When CsInCl2 (R-3m) is calculated with LAK, the cell volume per atom is 38.3 Å³/atom.

We ran LDA (VWN) on BaTi2Ir2 (I4/mmm) and found that its electronic density of states near the Fermi level (within about 0.2 eV) is 1.031 states/eV per atom.

When HfNbCS (P-6m2) is calculated with DFT-r2SCAN, the length of lattice vector a is 3.355 Å, the length of lattice vector c is 11.72 Å, the calculated density is 9.174 g/cm3 and the average nearest-neighbor distance is 2.346 Å.

When Bi4S3O4 (Amm2) is calculated with DFT-PBEsol, the cell volume per atom is 18.3 Å³/atom.

When CuAg3Br4 (P-43m) is calculated with GFN1-xTB (tight binding), the cell volume per atom is 29.6 Å³/atom.

When Ti2MoAlN2 (Imm2) (at 12 GPa) is calculated with HISS, the electronic density of states near the Fermi level (within about 0.2 eV) is 0.454 states/eV per atom.

When M'-LuTaO4 (P2/c) ((100) in-plane biaxial strain of -2.4%) is calculated with PET-OMat-S (machine-learned potential), the cell volume per atom is 12.2 Å³/atom. As measured, unstrained LuTaO4 (P2/c) has a volume of 11.92 Å³/atom (diffraction).

When LiICl2 (R-3m) is calculated with DFT-HSE06, the cell volume per atom is 39.0 Å³/atom.